Calculated properties

TiVO3 [R3c, No. 161] by PBEsol (remark: not the ground state; doubtful: the moment doesn't fit the electron count, so bands are partly filled on this k-mesh) -> largest atomic spin magnetic moment 1.266 μB
Mn2CoAu [P4/mmm, No. 123], (110)-oriented surface, 8.4 Å thick layer by PBEsol (remark: not the ground state; doubtful: differences from other cells or methods may come from unequal k-meshes, smearings or other settings) -> largest atomic spin magnetic moment 3.533 μB
AgCrSe2 [R3m, No. 160] by PBEsol -> largest atomic spin magnetic moment 2.926 μB; vs experimental value: ordered moment = 2.58 μB (layered R3m, ordered Ag, for Cr, 1.5 K, neutron powder diffraction)
Tm4CdHgS8 [F-43m, No. 216] by LDA -> largest atomic spin magnetic moment 1.588 μB
VNbO4 [I41md] by PBE+U -> largest atomic spin magnetic moment 1.803 μB
WSeTe, In substituting for W in a sheet, 1 in 12 by vdW-DF-cx -> largest atomic spin magnetic moment 0.109 μB
MnCoF4, (100) film, ~10 Å slab cut parallel to the {110} planes of the tetragonal parent structure by PBE+U (remark: not the ground state) -> largest atomic spin magnetic moment 4.590 μB
LuFeNiB2C [I-4m2, No. 119] by SCAN -> largest atomic spin magnetic moment 1.510 μB